PdP2O6 (space group Pmna), -1.5% uniaxial strain along [100] by r2SCAN meta-GGA → atomic volume 13.6 Å³ per atom [expt.: unstrained PdP2O6 (Pmna): volume = 13.41 Å³/atom (diffraction)]
ZrS (space group P4/nmm), +0.8% biaxial strain in the (110) plane by DFT (PBEsol) → atomic volume 17.5 Å³ per atom [expt.: unstrained ZrS (P4/nmm): volume = 19.88 Å³/atom (diffraction)]
SnBiTe3 (space group R-3) by PBEsol+D3(BJ) → ΔHf -0.13 eV per atom
LiSr2NTe (space group P4/mmm) by DFT (PBEsol) (remark: without LO-TO splitting) → highest-frequency Γ mode without LO–TO splitting 358 cm⁻¹
FePd₃ (space group I4/mmm) by DFT-LDA → magnetic moment per atom 1.00 μB/atom [expt.: FePd3 (Pm-3m): saturation moment per atom = 1.147 μB (experimental moment per unit cell)]
GaAl₂BP₄ (space group Pm) by RPA@r2SCAN → ΔHf -0.52 eV per atom
MgGa2Se4 (space group R-3m) by r2SCAN+D3(BJ) (remark: doubtful) → softest optical mode frequency at q = 0 (negative if unstable) 35.95 cm⁻¹
tetragonal scheelite BiVO₄, -3% (110) biaxial strain by r2SCAN meta-GGA → softest optical mode frequency at q = 0 (negative if unstable) 66.53 cm⁻¹, average electronic part of the relative permittivity 6.671, directionally averaged long-wavelength refractive index 2.583 [expt.: unstrained BiVO4 (phase not stated): refractive index = 2.45 (single crystal, at 670 nm, mean refractive index)]
ZnO (space group P3m1), -2.4% (0001) biaxial strain by DFT (PBEsol) → energy difference ΔE with respect to the unstrained lattice 9.906 meV/atom, direction-averaged in-plane stress σip (positive for tension) -5.625 GPa
IrPt2 (space group P-3m1) by r2SCAN meta-GGA → bulk modulus B0 305 GPa
Ti₃Zn₂Al (space group P4/mmm) by PET-OMat-S (machine-learned potential) → ΔHf -0.28 eV per atom
CuAuIn₂ (space group P4/mmm), at 10 GPa by HSE06 hybrid DFT → DOS near EF (about ±0.2 eV) 0.222 states/eV per atom
Pb₆S₂Te₃Se (space group Amm2) by DFT (PBEsol) → maximum zone-centre vibrational frequency of the computational cell 187.8 cm⁻¹
Ge₂SSeTe₂ (space group P3m1) by r2SCAN+D3(BJ) → ΔHf -0.03 eV per atom
Cd₂GeO₄ (space group I4̄2m) by DFT (PBEsol) → orientationally averaged effective hole mass (harmonic average) 2.234 m0, Voigt–Reuss–Hill shear modulus 16.58 GPa, VRH Young's modulus 46.08 GPa, elastic constant C11 108.2 GPa, elastic constant C12 75.21 GPa
monoclinic AlNbO₄ (space group C2/m), +3% [010] uniaxial strain, lateral dimensions fixed by HSE06 hybrid DFT → theoretical energy band gap 5.01 eV
Hf₂As₃S (space group P4mm) by r2SCAN meta-GGA → DOS near EF (about ±0.2 eV) 0.172 states/eV per atom, unscreened plasma energy averaged over polarisation directions 5.218 eV, in-plane Drude plasma frequency 6.340 eV, intraband plasma energy for polarisation parallel to the c axis 1.135 eV, product of resistivity and electron mean free path, averaged over directions 20.16 10⁻¹⁶ Ω m², (ρλ)_ab 13.78 10⁻¹⁶ Ω m²
Hf3W2 (space group R-3m) by vdW-DF3-opt2 → DOS near EF (about ±0.2 eV) 0.899 states/eV per atom
Mg₂Ga₃ (space group R3̄m) by PET-OMat-S (machine-learned potential) → softest optical mode frequency at q = 0 (negative if unstable) 49.88 cm⁻¹
RhCuAl₂ (space group Fm3̄m) by PBEsol+SOC → DOS near EF (about ±0.2 eV) 0.351 states/eV per atom
KGaAsH (space group P3m1) by DFT (PBEsol) → softest optical mode frequency at q = 0 (negative if unstable) 103.2 cm⁻¹
α-Si₃N₄, +1.5% (112̄0) biaxial strain by r2SCAN meta-GGA (remark: without LO-TO splitting) → highest-frequency Γ mode without LO–TO splitting 1016 cm⁻¹ [expt.: unstrained Si3N4 (P31c): highest zone-centre phonon = 1034 cm⁻¹ (powder, Raman spectroscopy at room temperature)]
LaCo₂BGe (space group I4mm) by DFT (PBEsol) → bulk modulus B0 123 GPa
PtCoNi₂Si₂ (space group P4mm), in the PtPdNi₂Si₂ lattice by optB88-vdW → magnetic moment per atom 0.05 μB/atom
TiTaWRh (space group F4̄3m) by DFT (PBEsol) → ΔHf -0.37 eV per atom
InGaZnO4 (space group R3m), -1.5% uniaxial strain along [11-20] by optPBE-vdW → theoretical energy band gap 1.09 eV [expt.: unstrained InGaZnO4 (R-3m): band gap = 3.27 eV (powder, optical gap)]
SrNi₃ZnAl (space group P2/m) by r2SCAN meta-GGA → ΔHf -0.25 eV per atom
YAgSe2 (space group C2/m) by DFT (PBEsol) (remark: without LO-TO splitting) → highest-frequency Γ mode without LO–TO splitting 202 cm⁻¹
FeRhPt₄ (space group Amm2) by HSE06 hybrid DFT → DOS near EF (about ±0.2 eV) 0.359 states/eV per atom, spin polarisation near the Fermi level -37.85 %, maximum atom-resolved spin moment 3.727 Bohr magnetons
CsAuMnTe₂ (space group Cmme) by r2SCANh (remark: not the ground state) → magnetic moment per atom 1.00 μB/atom
LiNbIrIn (space group F-43m) by DFT (PBEsol) → bulk modulus B0 171 GPa
Sr₂BiSb₂ (space group Immm), in the Ba₂BiSb₂ lattice by MACE-MPA-0 (machine-learned potential) (remark: without LO-TO splitting) → highest-frequency Γ mode without LO–TO splitting 101 cm⁻¹